crystal & symmetry & theory & volume per atom [Å³ per atom] & measured \\
\hline
strontium cobalt phosphide SrCo$_2$P$_2$ & P3$_2$21 & PBEsol+U & 15.4 & SrCo2P2 (I4/mmm): volume 16.71 Å³/atom (diffraction) \\
CsBr2 & C2/m & PBE0 & 48.7 & - \\
V-Ag compound VAg & Pmma & GGA-PBEsol & 14.8 & - \\
AlAsGeSe & P3m1 & PBEsol+D3(BJ) & 22.9 & - \\